AlB2N2P [#8] by PBEsol => effective mass of electrons 0.64 m0
A-type Sc2O3 by PBEsol => effective mass of electrons 0.92 m0
CaZrSi2 [Amm2], +2% biaxial strain in the (001) plane by r²SCAN => volume 21 Å³/atom
Ga5Al3Se8 [P3m1] by PBE+D3(BJ) (remark: without LO-TO splitting) => ω_max(Γ) 413 cm⁻¹
AlGa2As3 [#119] by PBEsol => calculated minimum vertical band gap 0.826 eV
LiLaPbP2 [Pmmm] by SevenNet-0 (machine-learned potential) => E_f -0.7 eV atom⁻¹
Cs2AuAsCl6 [#225] by PET-MAD-S 1.6 (machine-learned potential) => E_f -1.3 eV atom⁻¹
W2MoReS8 [P-6m2], at 2 GPa by rev-vdW-DF2 => volume 17 Å³/atom
ThCr2Si2-type BaRu2As2 [#139] by r²SCAN => near-Fermi-level density of states (DOS, window half-width ≈ 0.2 eV) 0.338 states/eV per atom
Mg2Zn4SSe5 [#156] by PBE => volume 24 Å³/atom
CdMgSSe [Pmm2] by HSE06 => calculated energy band gap 2.7 eV
HfZr5N6 [#12] by LDA => E_f -2.4 eV atom⁻¹
cubic PbZrO3, 2 GPa by HSE06@PBE => calculated minimum vertical band gap 3.496 eV
WSSe, freestanding sheet, strained +1.6% along both in-plane axes by LAK => hole conductivity effective mass (directional harmonic mean) 1.796 m0, elastic strain energy 7.915 meV atom⁻¹, average in-plane stress σ_2D (+ tensile, − compressive) 2.525 N/m
Ga2BP3 [P3m1] by LDA => E_f -0.2 eV atom⁻¹
MgZn4CuO6 [#156] by MACE-MPA-0 (machine-learned potential) => lowest optical-branch frequency at the BZ center (negative for an imaginary mode) 44.74 cm⁻¹
anatase (TiO2), [001] axis strained uniaxially by -1% by GFN1-xTB (tight binding) => lowest optical-branch frequency at the BZ center (negative for an imaginary mode) -54.67 cm⁻¹
Hf3ZrO8 [P-42m], +1% uniaxial strain along [001] by PET-MAD-S 1.6 (machine-learned potential) => volume 11 Å³/atom
CdHgS2 [#115] by PET-MAD-S 1.6 (machine-learned potential) => volume 26 Å³/atom
HfSSe [#156], under +2.25% shear between [1-100] and [0001] by GW (G₀W₀@PBE) => calculated energy band gap 1.2 eV
rhombohedral double perovskite Ba2BiTaO6, (0001)-plane biaxial strain: -0.8% by B3LYP+D3(BJ)-ATM => calculated energy band gap 4.0 eV; vs experiment: Ba2BiTaO6 (R-3): band gap = 3.2 eV (film, 40 nm, optical absorption)
ZrTiO4 [#26] by RPBE => E_f -3.1 eV atom⁻¹; vs experiment: ZrTiO4 (Pbcn): formation enthalpy = -2024.1 kJ/mol (298 K)
CeRu2Si2 [#139], (001)-plane biaxial strain: -1% by PBEsol => volume 16 Å³/atom; vs experiment: unstrained CeRu2Si2 (I4/mmm): volume = 17.15 Å³/atom (diffraction)
CdInGaSe4 [#16] by r²SCAN => volume 28 Å³/atom
WSiC2 [P63mc] by PBEsol => cell parameter a 3.087 angstrom, length of lattice vector c 11.20 angstrom, mass density 8.479 g/cc, nearest-neighbor distance averaged over all atoms 1.928 angstrom
Li2NiZrO4 [#12], [010] axis strained uniaxially by -0.8% by PBE => hole conductivity effective mass (directional harmonic mean) 1.426 m0, largest on-site spin moment 1.514 μB, elastic strain energy 0.588 meV atom⁻¹, σ (uniaxial, tension positive) -2.057 GPa
Ni4MnCu3 [#139] by PBEsol => magnetic moment per atom 0.6 μB/atom
HfTiO4 [#26] by revTPSS (remark: doubtful: it includes the strain energy of another functional's geometry) => E_f -3.1 eV atom⁻¹; vs experiment: HfTiO4 (orthorhombic alpha-PbO2 type, disordered, Pbcn): formation enthalpy = -2034 kJ/mol (powder, 298 K, oxide-melt solution calorimetry with tabulated oxide enthalpies)
BaSr2Mn2O7 [#139] by r²SCAN => largest on-site spin moment 2.860 μB
Ge2ZnO3 [#99], cell parameters taken from Sn2ZnO3 by HSE06@PBE => calculated minimum vertical band gap 2.547 eV
SrTiO3 [Imma] by PBEsol (remark: without LO-TO splitting) => ω_max(Γ) 820 cm⁻¹; vs experiment: SrTiO3 (cubic perovskite, Pm-3m): highest zone-centre phonon = 546 cm⁻¹ (earlier experimental reports)
HfNbTi2Si4 [#47] by PBEsol => longest Si bond length in the first coordination shell 2.976 angstrom